DFT results

trigonal WSiC₂ (P3m1) | PET-MAD-S 1.6 (machine-learned potential) | elastic stiffness c44 72.50 GPa | Poisson's ratio (Voigt–Reuss–Hill average) 0.308 | aggregate compressional wave velocity VP 6.692 km/s | polycrystalline transverse sound velocity 3.526 km/s | Debye temperature ΘD from the average sound velocity 521.0 K
hexagonal LiBaAs (P6₃/mmc) | PET-OMAD-S (machine-learned potential) | elastic stiffness c44 29.15 GPa | Poisson's ratio (Voigt–Reuss–Hill average) 0.213 | aggregate compressional wave velocity VP 3.937 km/s | polycrystalline transverse sound velocity 2.378 km/s | Debye temperature ΘD from the average sound velocity 262.7 K
cubic NbIr₃ (Pm3̄m) | vdW-DF2 | elastic stiffness c44 192.9 GPa | Poisson's ratio (Voigt–Reuss–Hill average) 0.240 | aggregate compressional wave velocity VP 5.226 km/s | polycrystalline transverse sound velocity 3.056 km/s | Debye temperature ΘD from the average sound velocity 399.1 K
rhombohedral Ga₂PAs (R3̄m), lattice fixed to that of Al₂PAs | MACE-MPA-0 (machine-learned potential) | elastic stiffness c44 62.26 GPa | Poisson's ratio (Voigt–Reuss–Hill average) 0.310 | aggregate compressional wave velocity VP 5.318 km/s | polycrystalline transverse sound velocity 2.789 km/s | Debye temperature ΘD from the average sound velocity 359.8 K
trigonal MgCdSe₂ (P3m1) | PET-OMAD-S (machine-learned potential) | elastic stiffness c44 11.09 GPa | Poisson's ratio (Voigt–Reuss–Hill average) 0.377 | aggregate compressional wave velocity VP 3.779 km/s | polycrystalline transverse sound velocity 1.679 km/s | Debye temperature ΘD from the average sound velocity 187.6 K
hexagonal TaVN₂ (P6̄m2) | PET-OMat-S (machine-learned potential) | elastic stiffness c44 190.7 GPa | Poisson's ratio (Voigt–Reuss–Hill average) 0.217 | aggregate compressional wave velocity VP 7.517 km/s | polycrystalline transverse sound velocity 4.520 km/s | Debye temperature ΘD from the average sound velocity 694.6 K
tetragonal ZrH₂, under 10 GPa | PET-OMAD-S (machine-learned potential) | elastic stiffness c44 36.07 GPa | Poisson's ratio (Voigt–Reuss–Hill average) 0.400 | aggregate compressional wave velocity VP 5.885 km/s | polycrystalline transverse sound velocity 2.402 km/s | Debye temperature ΘD from the average sound velocity 398.8 K
matlockite PbFCl | PET-OMAD-S (machine-learned potential) | elastic stiffness c44 18.93 GPa | Poisson's ratio (Voigt–Reuss–Hill average) 0.338 | aggregate compressional wave velocity VP 3.316 km/s | polycrystalline transverse sound velocity 1.639 km/s | Debye temperature ΘD from the average sound velocity 202.3 K
CaCd2Sb2 (P-3m1) | PET-OMAD-S (machine-learned potential) | elastic stiffness c44 12.14 GPa | Poisson's ratio (Voigt–Reuss–Hill average) 0.316 | aggregate compressional wave velocity VP 3.350 km/s | polycrystalline transverse sound velocity 1.738 km/s | Debye temperature ΘD from the average sound velocity 191.2 K
tetragonal RbS₂ (I4/mmm) | PBE+D3 | elastic stiffness c44 -9.10 GPa
rock-salt TiN (Fm-3m), at 2.5 GPa | DFT (PBEsol) | elastic stiffness c44 175.6 GPa | Poisson's ratio (Voigt–Reuss–Hill average) 0.226 | aggregate compressional wave velocity VP 10.30 km/s | polycrystalline transverse sound velocity 6.130 km/s | Debye temperature ΘD from the average sound velocity 963.8 K; vs lab value: TiN (Fm-3m) at ambient pressure: Poisson's ratio = 0.22, longitudinal speed of sound = 9.4 km/s (Brillouin scattering), transverse speed of sound = 5.72 km/s (Brillouin scattering), Debye temperature = 650 K; TiN (cubic, Fm-3m) at ambient pressure: C44 = 170 GPa
rhombohedral CaCSe₃ (R3̄c) | MACE-MPA-0 (machine-learned potential) (remark: doubtful: it relaxed to a cell whose proportions differ from the given one's by over 8%) | elastic stiffness c44 10.83 GPa | Poisson's ratio (Voigt–Reuss–Hill average) 0.403 | aggregate compressional wave velocity VP 3.079 km/s | polycrystalline transverse sound velocity 1.242 km/s | Debye temperature ΘD from the average sound velocity 139.6 K
ZrTiO4 (I41/amd) | PET-OMAD-S (machine-learned potential) | elastic stiffness c44 32.57 GPa | Poisson's ratio (Voigt–Reuss–Hill average) 0.371 | aggregate compressional wave velocity VP 7.610 km/s | polycrystalline transverse sound velocity 3.449 km/s | Debye temperature ΘD from the average sound velocity 503.3 K
AlB2N2P (P3m1) | DFT (PBEsol) | elastic stiffness c44 83.97 GPa | Poisson's ratio (Voigt–Reuss–Hill average) 0.282 | aggregate compressional wave velocity VP 10.42 km/s | polycrystalline transverse sound velocity 5.743 km/s | Debye temperature ΘD from the average sound velocity 899.5 K
ZnSnSb2 (I-42d) | DFT (PBEsol) | elastic stiffness c44 30.35 GPa | Poisson's ratio (Voigt–Reuss–Hill average) 0.285 | aggregate compressional wave velocity VP 3.714 km/s | polycrystalline transverse sound velocity 2.035 km/s | Debye temperature ΘD from the average sound velocity 214.9 K; vs lab value: longitudinal speed of sound = 4.03 km/s (corrected for porosity, at room temperature, by ultrasonic pulse echo, on a sintered polycrystal of 85% density), transverse speed of sound = 2.302 km/s (polycrystal, 295 K, ultrasonic pulse echo), Debye temperature = 243 K (polycrystal, from elastic constants, from pulse-echo speeds of sound extrapolated to zero porosity)
bcc Rb, under 4 GPa | DFT (PBEsol) | elastic stiffness c44 4.45 GPa | Poisson's ratio (Voigt–Reuss–Hill average) 0.415; vs lab value: Rb (bcc, Im-3m) at ambient pressure: Poisson's ratio = 0.3 (298 K); Rb (cubic, Im-3m) at ambient pressure: C44 = 1.71 GPa (single crystal, 170 K)
AuTa (P4/mmm) | PET-OMAD-S (machine-learned potential) | elastic stiffness c44 121.8 GPa | Poisson's ratio (Voigt–Reuss–Hill average) 0.329 | aggregate compressional wave velocity VP 4.064 km/s | polycrystalline transverse sound velocity 2.053 km/s | Debye temperature ΘD from the average sound velocity 267.2 K
hexagonal AlCu (P6₃/mmc) | PET-MAD-S 1.6 (machine-learned potential) | elastic stiffness c44 53.06 GPa | Poisson's ratio (Voigt–Reuss–Hill average) 0.285 | aggregate compressional wave velocity VP 5.610 km/s | polycrystalline transverse sound velocity 3.074 km/s | Debye temperature ΘD from the average sound velocity 430.7 K
Li3Sb (Fm-3m) | DFT (LDA) | elastic stiffness c44 53.35 GPa | Poisson's ratio (Voigt–Reuss–Hill average) 0.182
tetragonal RuRhAl₂ (P4/mmm) | MACE-MPA-0 (machine-learned potential) | elastic stiffness c44 127.7 GPa | Poisson's ratio (Voigt–Reuss–Hill average) 0.230 | aggregate compressional wave velocity VP 6.953 km/s | polycrystalline transverse sound velocity 4.116 km/s | Debye temperature ΘD from the average sound velocity 569.6 K
rhombohedral PdNiSi₄ (R3̄m) | PET-OMat-S (machine-learned potential) | elastic stiffness c44 27.83 GPa | Poisson's ratio (Voigt–Reuss–Hill average) 0.388 | aggregate compressional wave velocity VP 5.815 km/s | polycrystalline transverse sound velocity 2.489 km/s | Debye temperature ΘD from the average sound velocity 340.8 K
rhombohedral InGaN₂ (R3m) | PET-OMAD-S (machine-learned potential) | elastic stiffness c44 57.32 GPa | Poisson's ratio (Voigt–Reuss–Hill average) 0.301 | Vickers hardness (empirical model) 10.24 GPa | aggregate compressional wave velocity VP 6.029 km/s | polycrystalline transverse sound velocity 3.214 km/s | Debye temperature ΘD from the average sound velocity 449.7 K
tetragonal In₃P₂Sb (I4̄m2) | DFT (PBEsol) | elastic stiffness c44 33.95 GPa | Poisson's ratio (Voigt–Reuss–Hill average) 0.298 | Vickers hardness (empirical model) 3.994 GPa | aggregate compressional wave velocity VP 4.214 km/s | polycrystalline transverse sound velocity 2.261 km/s | Debye temperature ΘD from the average sound velocity 246.8 K
gamma-CuBr (F-43m) | DFT (PBEsol) | elastic stiffness c44 18.07 GPa | Poisson's ratio (Voigt–Reuss–Hill average) 0.399 | aggregate compressional wave velocity VP 3.614 km/s | polycrystalline transverse sound velocity 1.485 km/s | Debye temperature ΘD from the average sound velocity 179.3 K; vs lab value: C44 = 14.7 GPa, longitudinal speed of sound = 3.33 km/s (single crystal, low temperature, resonant Brillouin scattering), Debye temperature = 207 K (300 K)